DFT results

1. Ni2FeO4 in Fd-3m, (100) surface, slab: large: learned potential, on a structure that it relaxed and DFT didn't H$_2$O adsorption energy from a machine learning potential (structure relaxed with that potential, not DFT) -0.72 eV, NH$_3$ adsorption energy from a machine learning potential (structure relaxed with that potential, not DFT) -0.83 eV, ΔE$_{ads}$(H$_2$O) − ΔE$_{ads}$(NH$_3$) predicted by a machine-learning force field (MLFF) on a structure relaxed by the MLFF rather than DFT 0.119 eV
2. La$_3$IrSi$_2$ in #62: r2SCAN theoretical density 7.04 g cm⁻³, signed distance to the hull of all other phases (positive above) 21 meV/atom, energy of cohesion 5.57 eV atom⁻¹, density of states at the Fermi level 0.32 per eV per atom
3. UNbC$_2$ in #166: PBEsol theoretical density 11.76 g cm⁻³, signed distance to the hull of all other phases (positive above) -71 meV/atom, density of states at the Fermi level 0.86 per eV per atom
4. Ca$_2$LaAgF$_8$ in #139: HSE06 theoretical smallest direct gap 5.66 eV, theoretical density 4.45 g cm⁻³, signed distance to the hull of all other phases (positive above) 17 meV/atom
5. AgHgAsS3 in Cc, neutral S vacancy, S-rich: HSE06 formation energy 1.20 eV
6. In$_2$Ga$_4$O$_9$ in #12: G0W0@r2SCAN (with r2SCAN's spin-orbit coupling added) theoretical G0W0+SOC direct band gap 4.24 eV, lowest direct bandgap relative to the fundamental bandgap (one-shot GW with spin-orbit interaction) 0.03 eV
7. Ca$_3$Co$_2$O$_6$ in #167: r2SCAN (remark: the magnetic order is undecided) magnetisation μ$_{0M}$ 0.38 T, energetic preference for ferromagnetism over the lowest-lying alternative ordering 0.0 meV per magnetic atom; vs observed: saturation moment per atom = 0.4364 μB (Ca3Co2O6-type chain structure, magnetization)
8. Zn$_2$Ga$_2$S$_5$ in #160: r2SCAN+rVV10 cell volume per atom 19.5 A^3/atom